Calculated properties

| Formula | Symmetry | Case | Theory | Remark | Result | measured |
|---|---|---|---|---|---|---|
| Cu$_{2}$ZnSnS$_{4}$ (copper zinc tin sulphide) | I$\bar{4}$2m | point defect Se$_\text{Sn}$, on 1 of 4 sublattice sites | optPBE-vdW | - | calculated largest energy gap near the Fermi level 0.237 eV; calculated HOMO-LUMO gap 0.237 eV | - |
| KNaSmTaO5 | P4/nmm | - | CAM-B3LYP | doubtful | calculated largest energy gap near the Fermi level 7.569 eV; calculated HOMO-LUMO gap 7.569 eV | - |
| Mg2Cd2Se3Te | Cm | - | r²SCAN+D3(BJ) | - | calculated largest energy gap near the Fermi level 1.592 eV; calculated HOMO-LUMO gap 1.592 eV | - |
| Zn$_{5}$Se$_{4}$Te | Cm | point defect Fe$_\text{Zn}$ (next to 3 Se and 1 Te), on 1 of 15 sublattice sites | DFT-HSE06 | - | calculated largest energy gap near the Fermi level 1.871 eV; calculated HOMO-LUMO gap 1.871 eV; total spin moment m$_{s}$ of the cell 4 μB; highest spin moment of any atom 3.591 μB | - |
| Ag13Al2Ga11O26 | P-1 | far pair | DFT-HSE06 | - | calculated largest energy gap near the Fermi level 2.164 eV; calculated HOMO-LUMO gap 2.164 eV; pair binding energy (negative = bound) -0.006 eV | - |
| Cd$_{2}$Zn$_{4}$S$_{3}$Se$_{3}$ | Pmm2 | - | DFT-PBEsol | - | calculated largest energy gap near the Fermi level 1.037 eV; calculated HOMO-LUMO gap 1.037 eV | - |
| CsRbTeF$_{6}$ | P3 | point defect V$_\text{F}$ (q = 0) (4-fold site), 27-atom host supercell | DD-RSH-CAM | - | calculated largest energy gap near the Fermi level 5.134 eV; calculated HOMO-LUMO gap 5.134 eV; total spin moment m$_{s}$ of the cell 1 μB; highest spin moment of any atom 0.639 μB | - |
| CdZn$_{3}$O$_{4}$ | R$\bar{3}$m | point defect Al$_\text{Zn}$ (site 2 of 2), dopant: Al, 8.33% | DFT-HSE06 | - | calculated largest energy gap near the Fermi level 1.524 eV; calculated HOMO-LUMO gap 0.000 eV | CdZn3O4 (alloy, P63mc): band gap 2.46 eV (film, near-band-edge luminescence) |
| BiTe$_{2}$ | C2/m | point defect Bi$_\text{Te}$ (q = 0) (site 4 of 4), 36-atom host supercell | AK13 | - | calculated largest energy gap near the Fermi level 0.633 eV; calculated HOMO-LUMO gap 0.000 eV | - |
| Al$_{6}$PAs$_{5}$ | C222 | point defect Ga$_\text{Al}$ (next to 3 As and 1 P), on 1 of 12 sublattice sites | DD-RSH-CAM | - | calculated largest energy gap near the Fermi level 2.176 eV; calculated HOMO-LUMO gap 2.176 eV | - |
| RbAgZnSe2 | C2/m | - | DFT-HSE06 | - | calculated largest energy gap near the Fermi level 2.462 eV; calculated HOMO-LUMO gap 2.462 eV | - |
| Be4FeSi | F-43m | Re substituting for Fe, 12.5% Re | LMBJ | - | calculated largest energy gap near the Fermi level 0.426 eV; calculated HOMO-LUMO gap 0.000 eV | - |
| AlSeI | C2/m | S substituting for I, 1 in 12 | r²SCAN+D3(BJ)-ATM | - | calculated largest energy gap near the Fermi level 2.464 eV; calculated HOMO-LUMO gap 0.000 eV | - |
| Be$_{2}$Ge$_{2}$PAs$_{3}$ | C2 | point defect Pb$_\text{Ge}$, on 1 of 8 sublattice sites | DFT-PBEsol | - | calculated largest energy gap near the Fermi level 0.326 eV; calculated HOMO-LUMO gap 0.326 eV | - |
| Ca$_{2}$Al$_{2}$O$_{5}$ (C2A) | Fmmm | point defect Ga$_\text{Al}$ (4-fold site), on 1 of 8 sublattice sites | DFT-r2SCAN | - | calculated largest energy gap near the Fermi level 3.901 eV; calculated HOMO-LUMO gap 3.901 eV | - |
| YScNb$_{2}$O$_{8}$ | C2 | point defect Se$_\text{O}$ (site 4 of 4), on 1 of 16 sublattice sites | DFT-HSE06 | - | calculated largest energy gap near the Fermi level 3.306 eV; calculated HOMO-LUMO gap 3.306 eV | - |
| BaPdCl$_{4}$ | Pbcn | point defect Sb$_\text{Pd}$, on 1 of 4 sublattice sites | r²SCAN+D3(BJ)-ATM | - | calculated largest energy gap near the Fermi level 1.019 eV; calculated HOMO-LUMO gap 0.932 eV | - |
| M'-gadolinium orthotantalate | - | point defect Ti$_\text{Ta}$, on 1 of 4 sublattice sites | DFT-PBEsol | - | calculated largest energy gap near the Fermi level 3.242 eV; calculated HOMO-LUMO gap 0.000 eV | - |
| HfGeO$_{4}$ (hafnium germanate) | P4/nbm | point defect V$_\text{O}$ (q = 0), 48-atom host supercell | DFT-PBEsol | - | calculated largest energy gap near the Fermi level 2.832 eV; calculated HOMO-LUMO gap 2.832 eV | - |
| glaserite-type K$_{3}$ScV$_{2}$O$_{8}$ | - | point defect Ba$_\text{K}$ (12-fold site), dopant: Ba, 16.7% | vdW-DF2 | - | calculated largest energy gap near the Fermi level 2.835 eV; calculated HOMO-LUMO gap 0.000 eV | - |
| MnHfAs$_{2}$O$_{8}$ | I$\bar{4}$m2 | point defect V$_\text{O}$ (q = 0) (3-fold site), 36-atom host supercell | DFT-PBEsol | not the ground state | calculated largest energy gap near the Fermi level 0.660 eV; calculated HOMO-LUMO gap 0.660 eV | - |
| In$_{3}$AlP$_{3}$Sb | Cm | point defect Sn$_\text{Sb}$, on 1 of 4 sublattice sites | DFT-HSE06 | - | calculated largest energy gap near the Fermi level 0.267 eV; calculated HOMO-LUMO gap 0.000 eV | - |
| Rb$_{2}$CrH$_{5}$ | P4/mmm | point defect Ni$_\text{Cr}$, on 1 of 4 sublattice sites | DFT-HSE06 | not the ground state | calculated largest energy gap near the Fermi level 2.892 eV; calculated HOMO-LUMO gap 2.892 eV; total spin moment m$_{s}$ of the cell 10 μB; highest spin moment of any atom 2.505 μB | - |
| RbCdGeAs$_{2}$ | P$\bar{1}$ | point defect Xe$_\text{i}$ (q = 0), 40-atom host supercell | DFT-HSE06 | - | calculated largest energy gap near the Fermi level 1.271 eV; calculated HOMO-LUMO gap 1.271 eV | - |
| BaRuCoO$_{5}$ | C2/c | point defect V$_\text{O}$ (q = 0) (site 1 of 3), 32-atom host supercell | B3LYP | doubtful | calculated largest energy gap near the Fermi level 1.464 eV; calculated HOMO-LUMO gap 1.464 eV; total spin moment m$_{s}$ of the cell 4 μB; highest spin moment of any atom 2.865 μB | - |
| Rb$_{2}$Ti$_{6}$O$_{13}$ (rubidium hexatitanate) | C2/m | point defect O$_\text{i}$ (q = 0), 42-atom host supercell | GW (G0W0@r²SCAN) | - | calculated largest energy gap near the Fermi level 4.631 eV; calculated HOMO-LUMO gap 4.631 eV | - |
| chalcopyrite cadmium tin diarsenide | I$\bar{4}$2d | - | DFT-HSE06 | - | calculated largest energy gap near the Fermi level 0.254 eV; calculated HOMO-LUMO gap 0.254 eV | band gap 0.23 eV (chalcopyrite, infrared absorption) |
| ZrTiGe$_{2}$O$_{8}$ | Cmm2 | point defect Sb$_\text{Ge}$ (site 1 of 2), on 1 of 4 sublattice sites | RS-DDH | - | calculated largest energy gap near the Fermi level 2.538 eV; calculated HOMO-LUMO gap 0.943 eV; total spin moment m$_{s}$ of the cell 1 μB; highest spin moment of any atom 0.596 μB | - |
| Hf$_{2}$ZrS$_{4}$Se$_{2}$ | P3m1 | point defect I$_\text{Se}$ (next to 3 Hf), on 1 of 8 sublattice sites | HSE06+D3(BJ) | - | calculated largest energy gap near the Fermi level 0.843 eV; calculated HOMO-LUMO gap 0.000 eV | - |
| rock-salt CaO | Fm-3m | Sc substituting for Ca, 6.25% Sc | DFT-HSE06 | - | calculated largest energy gap near the Fermi level 5.061 eV; calculated HOMO-LUMO gap 0.000 eV | undoped CaO (rocksalt, Fm-3m): band gap 6.9 eV |
| CoAsO$_{4}$ | Imma | point defect Ge$_\text{As}$, on 1 of 4 sublattice sites | DFT-PBEsol | - | calculated largest energy gap near the Fermi level 1.054 eV; calculated HOMO-LUMO gap 0.000 eV | - |
| Ge7SbSSe6Te | P1 | middle pair | LAK | - | calculated largest energy gap near the Fermi level 0.542 eV; calculated HOMO-LUMO gap 0.133 eV | - |